Simulation summary

formula, symmetry, observed, functional, volume [Å3/atom]
Ag2Cu4Ta2TeSe7, Pm, -, r2SCAN+rVV10, 24
BaLaThCu3Sb4, Cc, -, r2SCAN+rVV10, 24
Ag3O, P-31m, volume 15.16 Å³/atom (diffraction), r2SCAN+rVV10, 15
NaSr2C6S2, P3m1, -, r²SCAN, 17
YCo4Ga, Cmmm, -, revTPSS, 14
BaCeO3, R-3, BaCeO3 (Pnma): volume 17.01 Å³/atom (diffraction), r²SCAN, 19
MoTe2, R-3m, MoTe2 (P63/mmc): volume 24.96 Å³/atom (diffraction), r2SCAN+rVV10, 26
TaFeB3, Cmcm, -, r²SCAN, 9
Sr2RhVO6, I4/m, -, r²SCAN, 12
RhO2, Pbcn, -, r2SCAN+rVV10, 10
ZnGeTeO6, P312, -, r²SCAN, 11
GeSi3, Pna21, -, r²SCAN, 21
Ca8Cr3IrV4O24, P-1, -, r2SCAN+U, 11
NbBO4, I41/amd, volume 8.81 Å³/atom (diffraction), r²SCAN, 9
Ba2AlTaO6, Fm-3m, -, r²SCAN, 13
Na3CaFe2(PO4)3, C2/c, -, r2SCAN+U, 12